At the r2SCAN level, CsBaBi in Pnma shows a net spin moment of 0.00 μB per atom.

According to HSE06, cubic Cs$_2$Sn$_2$Te$_3$ in I2$_1$3, no. 199 has a calculated band gap of 1.24 eV.

At the r²SCAN+rVV10, averaged at 300 K level, Zn2InOF5 in P21 shows a ⟨m$_h$*⟩ of 5.01 m_0.

According to r2SCAN, Ir2TeO6 in P42/mnm has a cell volume per atom of 11.5 A^3/atom.

Experiment gives In0.25Ga0.75N (alloy, P63mc) a thermal conductivity of 2.8 W/(m K) (film, 608 nm, 295 K, time-domain thermoreflectance). According to Boltzmann equation in r²SCAN, orthorhombic InGa$_3$N$_4$ in Pmn2$_1$, no. 31 (temperature: 300) has an avg. lattice thermal conductivity (LTC) at 300 K with the r2SCAN meta-GGA of 77.5 W/m·K, a lowest directional κ$_L$ at 300 K (r2SCAN, phonon BTE) of 68.58 W/m·K, a lattice thermal conductivity anisotropy ratio κ$_{max}$/κ$_{min}$ at 300 K (BTE, r2SCAN) of 1.24, an average frequency-normalised phonon linewidth at 300 K (Boltzmann transport, r2SCAN) of 0.23 % and a coherence fraction κ$_C$/(κ$_P$ + κ$_C$) at 300 K from r2SCAN BTE calculations of 0.18 %.

According to r²SCAN+rVV10, cubic PbTe$_2$ in Pa-3, no. 205 has a ρ$_{calc}$ of 6.77 g/cc, a decomposition energy ΔE$_d$ (compound minus competing phases) of 69 meV per atom and an atomization energy per atom of 2.96 eV/atom.

At the r2SCAN level, hexagonal Mo$_2$NiP$_3$ in P6$_3$/mmc, no. 194 shows a formation energy of -0.65 eV/atom.

At the r2SCAN level, ZrSn2O6 in Pmn21 shows a rigidity modulus of 98 GPa and an E-modulus of 255 GPa.

At the r²SCAN, for the best-conducting or the mean polarisation level, monoclinic ZnSc$_8$Ti$_9$N$_{18}$ in C2/m, no. 12 shows a lowest plasmon energy for the electric field along the most conductive direction or averaged over directions of 1.85 eV.

According to r2SCAN, the (010) surface of MnF2 in Pbcn has a surface energy γ of 0.58 J m⁻².

According to HSE06, orthorhombic PbZnO$_2$ in Pbca, no. 61 has a calculated minimum direct energy gap of 3.13 eV.

According to r²SCAN+rVV10, cubic Cd$_3$BeSe$_4$ in P-43m, no. 215 has a net spin moment of 0.00 μB per atom.

According to r2SCAN, tetragonal Ge$_2$Si$_2$OS$_7$ in I4$_1$/a, no. 88 has a ρ$_{calc}$ of 2.51 g/cc, a decomposition energy ΔE$_d$ (compound minus competing phases) of 50 meV per atom and an atomization energy per atom of 4.20 eV/atom.

According to HSE06, tetragonal HgZnSn$_2$P$_4$ in I-4, no. 82 (temperature: 300) has a κ$_L$,c (300 K, BTE, HSE06) of 8.61 W/m·K.

According to phonons at Γ and the response to a field (r²SCAN+rVV10), K2NaAl3Sn15 in P1 (temperature: 900, bands: hse06, carriers: holes, doping: 19) has a zero-frequency dielectric constant ε(0) given to AMSET of 18.9 and an effective polar-mode energy E$_{po}$ of 7 meV.

At the r²SCAN+rVV10 level, orthorhombic GeS$_2$F$_{12}$ in Pnnm, no. 58 shows a cell volume per atom of 13.9 A^3/atom.

At the r²SCAN+U level, Mg2VO3 in Immm (temperature: 300, grain: 20) shows a Γ$_{4ph}$/Γ$_{total}$ of heat-carrying phonons at 300 K (r2SCAN+U, BTE) of 6.5 % and a MFP above which phonons contribute half of κ$_L$ at 300 K from the Boltzmann transport equation with r²SCAN+U of 54.7 nm.

According to r2SCAN, the (101) surface of SnAs2 in Pnnm has a surface energy γ of 0.35 J m⁻².

According to r2SCAN, cubic PbB$_6$ in Pm-3m, no. 221 has a rigidity modulus of 94 GPa and an E-modulus of 234 GPa.

According to r2SCAN, a (01-15)-oriented surface of rhombohedral Sc$_2$B$_2$C in R-3m, no. 166 has a work function φ of 3.65 eV.

At the r2SCAN level, rhombohedral GaAlO$_2$ in R-3m, no. 166 shows a ρ$_{calc}$ of 5.19 g/cc, a decomposition energy ΔE$_d$ (compound minus competing phases) of 97 meV per atom, an atomization energy per atom of 5.44 eV/atom and an electronic density of states at the Fermi level N(E$_F$) of 0.01 per eV per atom.

Experimentally, GeO2 (amorphous, vitreous) has a Young's modulus of 43.3 GPa (298 K). Experimentally, GeO2 (rutile structure, P42/mnm) has a shear modulus of 150.8 GPa (298 K, isotropic average). At the r2SCAN level, tetragonal GeO$_2$ in I-42d, no. 122 shows a rigidity modulus of 19 GPa and an E-modulus of 47 GPa.

At the r²SCAN+rVV10 level, BSF in P63mc (temperature: 300, grain: 20) shows a lattice thermal conductivity along the most conductive direction at 300 K (BTE, r2SCAN) of 25.03 W/m·K, a directionally averaged lattice thermal conductivity κ$_l$ at 300 K for a monoisotopic composition (Peierls–Boltzmann equation, r2SCAN) of 17.49 W/m·K, a 4-phonon to total scattering rate ratio for heat-carrying modes (phonon BTE, r2SCAN, 300 K) of 22.6 %, a phonon MFP at 50% of cumulative κ$_L$ at 300 K from the Boltzmann transport equation with r2SCAN of 30.0 nm, a r2SCAN phonon thermal conductivity in the a direction at 300 K from Boltzmann transport theory of 25.03 W/m·K and a r2SCAN lattice thermal conductivity κ$_L$ in the b direction at 300 K from the phonon Boltzmann equation of 25.03 W/m·K.

According to HSE06, cubic Na$_4$Ni$_2$Si$_{19}$ in P4$_2$32, no. 208 has a formation energy of 0.13 eV/atom.